mBEEF run on MgGa2Si2 (I4/mmm), on the lattice of MgGa2Al2 finished: electronic DOS in a window of about ±0.2 eV centered on the Fermi energy = 0.413 states/eV per atom
PET-OMat-S (machine-learned potential) run on TaCr7 (I4/mmm) finished: lowest q = 0 optical phonon frequency ν_opt (minus sign if imaginary) = 147.8 cm-1
DFT-r2SCAN run on BaCu2Te2 (P-3m1) finished: effective mass of electrons = 0.42 m0
EV93 run on La2GeCN4F2 (C2/m) finished: direction-averaged hole mass mh (harmonic mean) = 0.875 m0
DFT-HSE06 run on Li2CdGeSe2Te2 (C2) (remark: doubtful: it includes the strain energy of another functional's geometry) finished: ΔHf = -0.74 eV per atom
DFT-HSE06 run on Fe2PtPd (P4/mmm), +2.4% equibiaxial strain in (001), other strain components zero finished: calculated energy band gap = 0.00 eV
HSE06+D3(BJ) run on Au3Ga3SSe5 (Cm), at the lattice parameters of In3Ga3SSe5 finished: calculated energy band gap = 0.00 eV
DFT-HSE06 run on Ba2LaRuO6 (R-3), [11-20] axis strained uniaxially by -1% (remark: not the ground state; without LO-TO splitting) finished: highest Γ-point phonon frequency = 760 cm-1
DFT (LDA) run on AsTe2 (C2/m) finished: electronic DOS in a window of about ±0.2 eV centered on the Fermi energy = 0.424 states/eV per atom
PET-OMAD-S (machine-learned potential) run on In3P2As (C2/m) (remark: without LO-TO splitting) finished: highest Γ-point phonon frequency = 430 cm-1
r²SCAN+SOC run on BaCu2Si (P63/mmc) finished: electronic DOS in a window of about ±0.2 eV centered on the Fermi energy = 0.382 states/eV per atom
HISS run on LaPtInGa2 (F222) finished: calculated energy band gap = 0.00 eV
OFR2 run on BaPdAlSi2 (I4mm) finished: ΔHf = -0.50 eV per atom
PET-OMat-S (machine-learned potential) run on Ag3Sb11 (Cm) finished: incompressibility = 24 GPa
DFT-PBEsol run on InScCu2O2Te2 (P4mm), pressurized to 10 GPa finished: lowest q = 0 optical phonon frequency ν_opt (minus sign if imaginary) = 74.46 cm-1
AM05 run on Al3PAs2 (P3m1) finished: calculated energy band gap = 1.51 eV
rSCAN run on LaPt (P63/mmc) finished: cell volume per atom = 26.6 Å³ per atom
DFT-r2SCAN run on InB3P2Sb2 (P-4m2) finished: lowest q = 0 optical phonon frequency ν_opt (minus sign if imaginary) = 75.00 cm-1
DD-r²SCANH run on Sn3AsO4F3 (R3), at the lattice parameters of Sn3PO4F3 finished: calculated smallest valence-to-conduction band gap at the same k-point = 5.656 eV
DFT-r2SCAN run on ordered Al2Ge0.5Si0.5O5 (Amm2) finished: total (electronic + ionic) dielectric constant = 11.5
DFT-HSE06 run on ordered Cs0.5Rb0.5BiF4 (C2) finished: calculated energy band gap = 6.10 eV
DFT-PBEsol run on RbLiZrF6 (P312) finished: calculated energy band gap = 7.21 eV
PBEsol+D3 run on CaAl2Ge2O8 (P-3) finished: cell volume per atom = 13.6 Å³ per atom
DFT-PBEsol run on Zn6S3Se2Te (R3m) finished: cell volume per atom = 21.6 Å³ per atom
DFT-PBEsol run on Ti2AuB2 (Cmmm) finished: resistivity ρ at 300 K = 16.8 μΩ-cm
PET-OMAD-S (machine-learned potential) run on ordered chalcopyrite zinc tin phosphide finished: κl,avg (300 K) = 36.50 W m⁻¹ K⁻¹, lattice thermal conductivity κ⊥ (normal to c) at 300 K = 36.17 W m⁻¹ K⁻¹, c-axis lattice thermal conductivity at 300 K = 37.14 W m⁻¹ K⁻¹, mean phonon thermal conductivity κph at 300 K, excluding phonon-isotope scattering = 41.92 W m⁻¹ K⁻¹ [expt.: thermal conductivity 4.2 W/(m K) (polycrystal, 300 K, flash thermal diffusivity)]
rVV10 run on HfZrNbTe6 (P3m1) (remark: without LO-TO splitting) finished: highest Γ-point phonon frequency = 222 cm-1
r²SCAN-L run on MgAgSe2O6 (C2/m), +2.4% strain along the [100] axis, no transverse cell relaxation finished: electronic DOS in a window of about ±0.2 eV centered on the Fermi energy = 0.259 states/eV per atom, strain energy per atom = 0.455 meV/atom, uniaxial stress (+ tensile, − compressive) = 0.900 GPa
PET-OMat-S (machine-learned potential) run on AgIr7 (P4/mmm) finished: lowest q = 0 optical phonon frequency ν_opt (minus sign if imaginary) = 49.46 cm-1
DFT-PBEsol run on ordered Mo0.75W0.25Se3 (P-1) finished: ΔHf = -0.21 eV per atom
DFT-HSE06 run on φ-AgIn2 (I4/mcm), -1% biaxial strain in the (001) plane finished: lowest q = 0 optical phonon frequency ν_opt (minus sign if imaginary) = 51.71 cm-1
DFT (LDA) run on FeTl3 (P42/mnm) finished: magnetic moment per atom = 0.62 Bohr magnetons per atom